According to SevenNet-l3i5 (machine-learned potential), Co<sub>2</sub>PdNi<sub>2</sub> (#166) has a volume of 11.8 Å³ per atom.
According to PBE+U, Ag<sub>2</sub>Co<sub>2</sub>Si<sub>2</sub>O<sub>7</sub> (#40) has a volume of 13.3 Å³ per atom.
At the MACE-MPA-0 (machine-learned potential) level, NaBiTi2O6 (P4mm) (remark: doubtful: it relaxed to a cell whose proportions differ from the given one's by over 8%) shows a volume of 13.6 Å³ per atom.
According to MACE-MPA-0 (machine-learned potential), PbZnS2 (R-3m) has a volume of 21.3 Å³ per atom.
At the rigid-ion Morse (force field) level, MgZn<sub>3</sub>O<sub>4</sub> (#121) (under biaxial strain of +1.5% in the (001) plane) shows a volume of 11.8 Å³ per atom.
At the rev-vdW-DF2 level, 2H-PbI<sub>2</sub> (under biaxial strain of -3% in the (0001) plane) shows a volume of 41.0 Å³ per atom. Experiment gives unstrained PbI2 (P-3m1) a volume of 41.79 Å³/atom (diffraction).
According to PET-OMat-S (machine-learned potential), Pt<sub>2</sub>Ni<sub>2</sub>GeSi<sub>3</sub> (#6) (uniaxial strain ∥ [001]: +1.2%) has a volume of 14.1 Å³ per atom.
At the rigid-ion Morse (force field) level, ZrGeO<sub>4</sub> (#65) shows a volume of 11.1 Å³ per atom. Measurements on ZrGeO4 (I41/a) find a volume of 10.41 Å³/atom (diffraction).
At the rev-vdW-DF2 level, YSc<sub>2</sub>N<sub>3</sub> (#139) shows a volume of 12.6 Å³ per atom.
At the DFT (PBE) level, CoPd (#187) (uniaxial strain ∥ [0001]: -0.75%) shows a volume of 13.4 Å³ per atom.
At the GFN1-xTB (tight binding) level, Ge<sub>2</sub>Si (#44) shows a volume of 23.5 Å³ per atom.
At the PBE+D3(BJ) level, W<sub>2</sub>ZrS<sub>6</sub> (#156) shows a volume of 18.5 Å³ per atom.
According to r2SCAN meta-GGA, L21 NbFe<sub>2</sub>Al has a volume of 12.7 Å³ per atom.
At the DFT (PBEsol) level, GeScGaSe<sub>4</sub> (#119) shows a volume of 22.0 Å³ per atom.
According to DFT (PBEsol), TaN (P63mc) has a volume of 12.8 Å³ per atom. Experimentally, TaN (P6/mmm) has a volume of 11.31 Å³/atom (diffraction).
At the PET-OMat-S+D3(BJ) (machine-learned potential) level, AlB<sub>5</sub>N<sub>6</sub> (#156) (uniaxial strain ∥ [1-100]: +1%) shows a volume of 6.7 Å³ per atom.
According to DFT-LDA, Sn<sub>5</sub>GeSi<sub>10</sub> (#3) has a volume of 24.0 Å³ per atom.
According to PET-OMat-S (machine-learned potential), GaAl<sub>3</sub>Sb<sub>4</sub> (#160) (under biaxial strain of -1.5% in the (0001) plane) has a volume of 29.5 Å³ per atom.
At the PET-OMat-S (machine-learned potential) level, RuNiGeSi (#4) (uniaxial strain ∥ [010]: +1%) shows a volume of 13.0 Å³ per atom.
At the MACE-MPA-0 (machine-learned potential) level, NaBiSn2O6 (P4mm) shows a volume of 14.0 Å³ per atom.
At the DFT (PBEsol) level, Hf3NbO8 (Amm2) (-3% uniaxial strain along [010]) shows a volume of 10.6 Å³ per atom.
According to PET-MAD-S 1.6 (machine-learned potential), P<sub>2</sub>O<sub>3</sub> (#132) has a volume of 10.8 Å³ per atom. In the lab, P2O3 (P21/m) shows a volume of 16.60 Å³/atom (diffraction).
At the optB88-vdW level, Ta<sub>2</sub>RuN<sub>3</sub> (#174) shows a volume of 11.5 Å³ per atom.
At the MACE-MPA-0 (machine-learned potential) level, MoWFe2Ga4Ge4 (I-42m) shows a volume of 15.6 Å³ per atom.
At the DFT (PBE) level, Zn3SSe2 (Cmcm) shows a volume of 27.7 Å³ per atom.
According to DFT (PBE), tetragonal Zn<sub>3</sub>P<sub>2</sub> (uniaxial strain ∥ [100]: +0.8%) has a volume of 18.9 Å³ per atom. As measured, unstrained Zn3P2 (P42/nmc) has a volume of 18.59 Å³/atom (diffraction).
According to MACE-MPA-0+D3(BJ) (machine-learned potential), Ca3Mn2O7 (Cmcm) (-2.4% uniaxial strain along [001]) has a volume of 11.3 Å³ per atom. When unstrained Ca3Mn2O7 (Cmcm) is measured, the volume is 11.21 Å³/atom (diffraction).
According to MACE-MPA-0+D3(BJ) (machine-learned potential), Ta<sub>2</sub>O<sub>5</sub> (#59) has a volume of 14.1 Å³ per atom. As measured, Ta2O5 (Pmmm) has a volume of 12.73 Å³/atom (diffraction).
According to SevenNet-0 (machine-learned potential), LaLu<sub>2</sub>SbO<sub>6</sub> (#155) has a volume of 14.7 Å³ per atom.
At the DFT (PBE) level, Ba<sub>2</sub>HfZrS<sub>6</sub> (#164) shows a volume of 25.9 Å³ per atom.
According to DFT (PBE), Ga<sub>2</sub>NP (#156) (under biaxial strain of -3% in the (0001) plane) has a volume of 15.4 Å³ per atom.
According to MACE-MPA-0 (machine-learned potential), GeTiO<sub>3</sub> (#38) (at 8 GPa) has a volume of 11.7 Å³ per atom.